{"compound": "In2BiTe(001) surface", "space_group": "Cmcm", "system": "film thickness 15.3 Å", "method": "r2SCAN+D4", "density of states within about 0.2 eV of the Fermi level [states/eV per atom]": 0.232}
{"compound": "Ti3Cu2(101) surface", "space_group": "I4/mmm", "system": "film thickness 12.0 Å", "method": "DFT (r2SCAN)", "work function [eV]": 3.60}
{"compound": "Ga5Al3N6As2", "space_group": "P3m1", "system": "Ge_As (next to 4 Ga), 1-in-6 replacement", "method": "DFT (r2SCAN)", "remark": "doubtful", "substitution energy [eV]": 0.34}
{"compound": "Mn2CrGeN(100) surface", "space_group": "I4/mcm", "system": "film thickness 5.2 Å", "method": "DFT (r2SCAN)", "remark": "doubtful", "surface energy [J/m2]": 1.23}
{"compound": "MgIn2SnAs4", "space_group": "I-42m", "system": "Bi_Mg, 1-in-5 replacement", "method": "DFT (r2SCAN)", "lattice constant a [Å]": 6.158, "lattice constant c [Å]": 12.14, "mean distance from the doped site to its 4 nearest neighbours [Å]": 2.860, "change in volume per atom [%]": 2.572}
{"compound": "HgGa2S2Se2", "space_group": "C2", "system": "V_Ga (q = 0) (site 2 of 2), 35 atoms per supercell, pure elements as reference", "method": "r2SCAN+D3(BJ)", "remark": "doubtful: it includes the strain energy of another functional's geometry", "formation energy [eV]": 4.03}
{"compound": "Ta3Ge2", "space_group": "P4/mbm", "method": "v2-sregTM", "density of states within about 0.4 eV of the Fermi level [states/eV per atom]": 0.498}
{"compound": "TiV2Mo", "space_group": "F-43m", "method": "DFT (PBEsol)", "density of states within about 0.4 eV of the Fermi level [states/eV per atom]": 1.614}
{"compound": "CuAl8", "space_group": "I4/mmm", "method": "hybrid DFT (HSE06)", "remark": "doubtful: it includes the strain energy of another functional's geometry", "formation energy [eV/atom]": -0.02}
{"compound": "GaP", "space_group": "P4_2/mnm", "experiment": "GaP (F-43m): band gap 2.26 eV (300 K)", "method": "PBEsol+D3", "calculated band gap [eV]": 1.14}
{"compound": "SrTiO3", "space_group": "P21/m", "system": "(010) surface, 3.8 Å film", "experiment": "SrTiO3 (Pm-3m): electron affinity 3.9 eV", "method": "DFT (PBEsol)", "electron affinity [eV]": 1.65}
{"compound": "RuRh2Pt(100) surface", "space_group": "I4/mmm", "system": "film thickness 7.6 Å", "method": "r2SCAN+SOC", "work function [eV]": 5.20}
{"compound": "Ta3Al2C", "space_group": "P4_132", "system": "O_C, 1-in-4 replacement", "method": "hybrid DFT (HSE06)", "calculated gap between filled and empty levels [eV]": 0.000}
{"compound": "Sc3RhGaAl2Sn2(010) surface", "space_group": "Amm2", "system": "film thickness 12.0 Å", "method": "rev-vdW-DF2", "density of states within about 0.2 eV of the Fermi level [states/eV per atom]": 0.501}
{"compound": "Cu2GaAlTe4", "space_group": "I-42m", "system": "Cu_Al (q = 0), cell size N_atoms = 32", "method": "DFT (PBEsol)", "calculated gap between filled and empty levels [eV]": 0.000}
{"compound": "Cs2SeCl6(110) surface", "space_group": "Fm-3m", "system": "film thickness 10.9 Å", "method": "DFT (PBEsol)", "ionization energy [eV]": 6.74}
{"compound": "Ba2Zn7Al", "space_group": "P-4m2", "system": "Au_Zn (site 4 of 5), 7.14% Au doping", "method": "optB88-vdW", "density of states within about 0.4 eV of the Fermi level [states/eV per atom]": 0.600}
{"compound": "ScTaAl4", "space_group": "F-43m", "system": "La_Sc, 1-in-4 replacement", "method": "r2SCAN+rVV10+SOC", "substitution energy [eV]": 1.45}
{"compound": "ZrFe2OsB2", "space_group": "Cmmm", "method": "PBEsol+SOC", "calculated band gap [eV]": 0.00}
{"compound": "Cs2U2HfTiTe10", "space_group": "P2/m", "method": "DFT (r2SCAN)", "density of states within about 0.4 eV of the Fermi level [states/eV per atom]": 0.526, "spin polarisation near the Fermi level [%]": 47.76, "largest spin moment on one atom [μB]": 2.283, "energy of mixing from CsUTiTe5 and CsUHfTe5 in the Pmma structure [meV/atom]": 0.545}
{"compound": "RhPt2Ga2", "space_group": "P-3m1", "method": "DFT (r2SCAN)", "density of states within about 0.2 eV of the Fermi level [states/eV per atom]": 0.211}
{"compound": "SrCaSn", "system": "slab model of the (110) surface, around 11 angstroms thick, outermost calcium swapped out for magnesium", "method": "DFT (r2SCAN)", "calculated smallest direct gap [eV]": 0.656}
{"compound": "Sc2Au3Ag(110) surface", "space_group": "P4mm", "system": "film thickness 9.9 Å", "method": "DFT (r2SCAN)", "work function [eV]": 4.16}
{"compound": "Zr3PbO8", "space_group": "I-42m", "system": "V_O (q = 0) (3-fold site), 24 atoms per supercell, pure elements as reference", "method": "r2SCAN+rVV10", "formation energy [eV]": 2.55}